Crystal & Symmetry & System & lab value & Functional & Remark & Atomic volume [A^3/atom] \\
\hline
C$_{6}$H$_{12}$N$_{2}$O$_{4}$ & P$\bar{1}$ & pressure: 4 GPa & C6H12N2O4 (P-1) at ambient pressure: volume 8.17 Å³/atom (120 K, diffraction) & rVV10 & doubtful: the cell isn't fully relaxed & 7.2 \\